| Compound | Space group | Case | Functional | Result | expt. |
|---|---|---|---|---|---|
| MgGa | I41/a | - | PBE | total magnetic moment per atom 0.00 μ_B/atom | - |
| PbHf2O5 | C2/m | - | r2SCAN | ρ 9.54 g/cm3; formation energy ΔEcp relative to the most competing phases 69 meV/atom | - |
| Ca2MnSnO6 | P21/c | - | r²SCAN+U | volume 11.3 A^3/atom | - |
| Cs2Ba9Se9 | I4/mmm | - | r2SCAN | theoretical bandgap energy 0.00 eV | - |
| LiNiRuO4 | Imma | - | r²SCAN+U | ρ 5.15 g/cm3; electronic density of states at the Fermi level N(EF) 0.075 per eV per atom | - |
| Ba2ScHO3 | I4mm | - | r2SCAN | bulk modulus 81 GPa | - |
| KNaMn2O4 | Pmn21 | - | r²SCAN+U+rVV10 | ρ 4.14 g/cm3 | - |
| Co2O(PO4) | P4122 | transition: Néel | r²SCAN+U fit to orders, Monte Carlo | Néel temperature from energy mapping 335 K | - |
| Ni2Se2BrCl | Pmm2 | - | r²SCAN+rVV10 | ΔEf -0.52 eV/atom | - |
| MgBe2O3 | Cmc21 | - | r²SCAN0 | ΔEf -2.97 eV/atom | - |
| MgMn2Ni4Al | P4/mmm | - | r2SCAN | total magnetic moment per atom 1.27 μ_B/atom | - |
| Ba2HgAs2 | Cmc21 | - | r2SCAN | theoretical bandgap energy 0.36 eV | - |
| manganese sulfide (MnS) | P-3m1 | - | r²SCAN+rVV10 | volume 20.0 A^3/atom | MnS (F-43m): volume 21.95 Å³/atom (diffraction) |
| marcasite-type nickel diantimonide | - | - | r²SCAN+rVV10 | ρ 8.02 g/cm3; formation energy ΔEcp relative to the most competing phases -26 meV/atom; atomisation energy per atom 3.71 eV/atom; electronic density of states at the Fermi level N(EF) 0.44 per eV per atom | density 7.984 g/cm³ (marcasite, 298 K) |
| VCr4ReAs2 | P-4m2 | - | PBE | volume 12.7 A^3/atom | - |
| TiPtPb | F-43m | - | HSE06 | theoretical smallest direct gap 2.00 eV | - |
| Na3FeO2 | C2/m | - | r2SCAN | volume 18.9 A^3/atom | - |
| Na3RhF6 | Fddd | - | r2SCAN | volume 13.3 A^3/atom | - |
| cubic perovskite strontium molybdate(IV) | - | - | r2SCAN | largest atom-resolved magnetic moment 0.78 Bohr magnetons; magnetization 0.00 T; unsigned degree of spin polarisation at EF 0.0 %; energy of the lowest non-ferromagnetic order relative to the ferromagnetic state -95 meV per magnetic atom | - |
| Re3Pt | P63/mmc | - | PBE | bulk modulus 328 GPa | - |
| KSi2N3 | P21/c | - | r²SCAN+rVV10 | ΔEf -1.07 eV/atom | - |
| Rb2MnTe2 | Ibam | - | r2SCAN | ρ 4.00 g/cm3; formation energy ΔEcp relative to the most competing phases -38 meV/atom; atomisation energy per atom 2.95 eV/atom | - |
| BeTi(PO4)2 | C2 | - | r2SCAN | volume 13.9 A^3/atom | - |
| ErRh2Si | R-3m | - | PBE | volume 16.6 A^3/atom | - |